Calculated properties

crystal  space group  system  measured  method  remark  work function Φ [eV]
Ni2CaSi2  I4/mmm, #139  (100) surface plane, 4.0 Å slab  -  GGA-PBE  -  3.89
Ga3Al2AsSb4  Cm  (010) surface, 6.4 Å film  -  rev-vdW-DF2  -  4.82
Ni2GeSi  P21/m  (010) surface, 3.4 Å film  -  GGA-PBE  -  4.53
Sn3SeTe2  C2/m, #12  (010) surface plane, 19.7 Å slab  -  DFT-LDA  doubtful  4.51
Ga2Li3  R-3m, #166  (0001) surface plane, 9.2 Å slab  -  GGA-PBEsol  -  4.23
Ta2HfC3  Immm, #71  (010) surface plane, 9.0 Å slab  -  GGA-PBEsol  -  3.51
rocksalt PbSe  Fm-3m, #225  (110) surface plane, 6.6 Å slab  -  RPBE  -  4.21
BiSb  R3m, #160  (11-20) surface plane, 4.4 Å slab  -  GGA-PBEsol  doubtful  4.36
Mo2Nb  P-3m1, #164  (10-10) surface plane, 10.5 Å slab  -  GGA-PBEsol  doubtful: the cells may differ in a second way, such as a distortion that only some of them made, so their differences needn't come from the stated change  4.29
γ′-AlCu3  -  (100) surface plane, 8.5 Å slab  -  GGA-PBE  -  4.77
PdNi  -  (110) film, approx. thickness: 8 Å, orientation: {100} (parent cubic basis), substitution: Co for outermost Ni  -  GGA-PBEsol  -  5.00
Zr4CuHg  P4/mmm  (101) surface, 12.4 Å film  -  GGA-PBE  -  3.34
tetragonal WSi2  I4/mmm  (001) surface, 7.8 Å film  WSi2 (I4/mmm): work function = 4.7 eV (approximate mid-value of reported values)  GGA-PBE  -  4.50
hexagonal close-packed Tc  -  (10-10) surface plane, 4.7 Å slab  Tc (P63/mmc): work function = 4.88 eV (polycrystal)  GGA-PBE  -  4.55
eta-Ni3Ti  P63/mmc, #194  (0001) surface plane, 6.2 Å slab  -  GGA-PBEsol  -  5.05
TiFe  -  (110) film, about 8 Å thick, with Co for the outermost Fe  -  GGA-PBEsol  -  4.43
CrMo3N4  P-6m2, #187  (11-20) surface plane, 7.0 Å slab  -  r²SCAN  doubtful  4.27
Zr3Hf2N5  Immm, #71  (010) surface plane, 4.5 Å slab  -  GGA-PBE  -  2.55
Ta3CN2  Amm2, #38  (010) surface plane, 13.5 Å slab  -  r²SCAN  -  4.60
ReRu3  P63/mmc  (0001) surface, 8.7 Å film  -  r²SCAN  -  4.96
WTe2  Pmn21, #31  sheet, 2-layer slab  WTe2 (Pmn21): work function = 4.9 eV ((001) face, laser ARPES)  DFT-LDA  -  4.57
Zn2NCl  R3m, #160  sheet, 3-layer slab  -  PBEsol+D3(BJ)  doubtful: the k-mesh, or the interpolation on it, may be too coarse  3.66
NbTi3  I4/mmm, #139  (100) surface plane, 4.0 Å slab  -  GGA-PBE  -  4.11
rocksalt AlAs  Fm-3m, #225  (001) surface plane, 13.3 Å slab  -  GGA-PBE  -  4.69
Ti  Fm-3m  (110) surface, 8.6 Å film  Ti (phase not stated): work function = 4.53 eV (thermionic)  r²SCAN  -  3.27
In3Lu  Pm-3m, #221  (111) surface plane, 10.3 Å slab  -  PBE+D3  -  4.02
Ta2Nb4C3  C2/m, #12  (110) surface plane, 9.2 Å slab  -  GGA-PBE  -  3.29
ε-SnAg3  Pmmn, #59  (100) surface plane, 7.3 Å slab  -  GGA-PBE  -  4.34
InAg  -  (100) film, slab thickness of about 7 Å, indexed in the ordered cell, In atoms nearest the surface replaced with Bi  -  r2SCAN+rVV10  -  4.21
CoIrGeSi  P21, #4  (001) surface plane, 9.6 Å slab  -  GGA-PBE  -  4.47
FeSe  -  sheet  -  WC  -  4.37
NiSi  -  (001) film, ~11 Å thick  -  GGA-PBE  -  4.46